According to HSE06, InAl2NP2 in P3m1 (at 8 GPa) has a calculated VBM–CBM gap of 1.07 eV.

At the LDA level, NaCuCdS2 in P3m1 shows a calculated VBM–CBM gap of 0.00 eV.

At the r2SCAN level, CsK2TlF4 in Cm shows a calculated VBM–CBM gap of 4.25 eV.

At the GW (G0W0 from HSE06) level, quartz (SiO2) in P3221 shows a calculated VBM–CBM gap of 9.46 eV. In experiments on it, the band gap is 9.0 eV (quartz, approximate).

According to B1WC, RuAsTe in P21/c has a calculated VBM–CBM gap of 0.97 eV.

According to PBEsol, CdHg4Se2Te3 in Imm2 has a calculated VBM–CBM gap of 0.00 eV.

According to HSE12s, PtAu3 in Pm-3m (on the lattice of PtPd3) has a calculated VBM–CBM gap of 0.00 eV.

According to HSE06, PbCdF6 in R-3 (+3% biaxial strain in the (0001) plane) (remark: doubtful: it relaxed to a cell whose proportions differ from the given one's by over 8%) has a calculated VBM–CBM gap of 4.15 eV.

According to HSE06, FrKCl2 in R-3m has a calculated VBM–CBM gap of 5.80 eV.

At the DD-RSH-CAM level, BaCa2Br6 in P-31m (-1.2% uniaxial strain along [0001]) shows a calculated VBM–CBM gap of 7.58 eV.

According to evGW0@PBEsol, PbCa2Br6 in C2/m (+2.4% biaxial strain in the (001) plane) has a calculated VBM–CBM gap of 5.00 eV.

At the LDA level, CoFeRe in P3m1 shows a calculated VBM–CBM gap of 0.00 eV.

At the HSE06 level, PtRu in R-3m shows a calculated VBM–CBM gap of 0.00 eV.

According to HSE06, SnBe2SiP4 in I-4 (+2% biaxial strain in the (001) plane) has a calculated VBM–CBM gap of 1.77 eV.

At the PBEsol level, Sn4S5 in I4/m (+2.4% biaxial strain in the (110) plane, other dimensions held) shows a calculated VBM–CBM gap of 0.00 eV.

According to LDA, GaS in R-3m has a calculated VBM–CBM gap of 1.37 eV. In the lab, GaS (3-layer polytype, R-3m) shows a band gap of 2.55 eV (film, room-temperature photoluminescence).

According to HSE06, MoBaO4 in P21/m has a calculated VBM–CBM gap of 5.54 eV. As measured, MoBaO4 (scheelite, I41/a) has an optical gap of 4.5 eV (powder, ball-milled 5 h at 500 rpm, crystallite size 24 nm, UV-Vis absorption).

At the BEEF-vdW level, Pd5Ge in C2/m (on the lattice of Ni5Ge) shows a calculated VBM–CBM gap of 0.00 eV.

According to HSE06, SnIn3La2 in Cm has a calculated VBM–CBM gap of 0.00 eV.

According to GFN1-xTB (tight binding), MoTiNbS6 in P3m1 (remark: doubtful: it relaxed to a cell whose proportions differ from the given one's by over 8%) has a calculated VBM–CBM gap of 0.00 eV.

At the PBEsol level, In2CdZr in P4/mmm shows a calculated VBM–CBM gap of 0.00 eV.

According to LDA (VWN), MgGa2O4 in R3m has a calculated VBM–CBM gap of 2.57 eV.

At the evGW@r2SCAN level, SnCd3S2Te2 in P3m1 (at 6 GPa) shows a calculated VBM–CBM gap of 1.07 eV.

According to r2SCAN+rVV10, Be4HgSSe4 in R3m has a calculated VBM–CBM gap of 1.00 eV.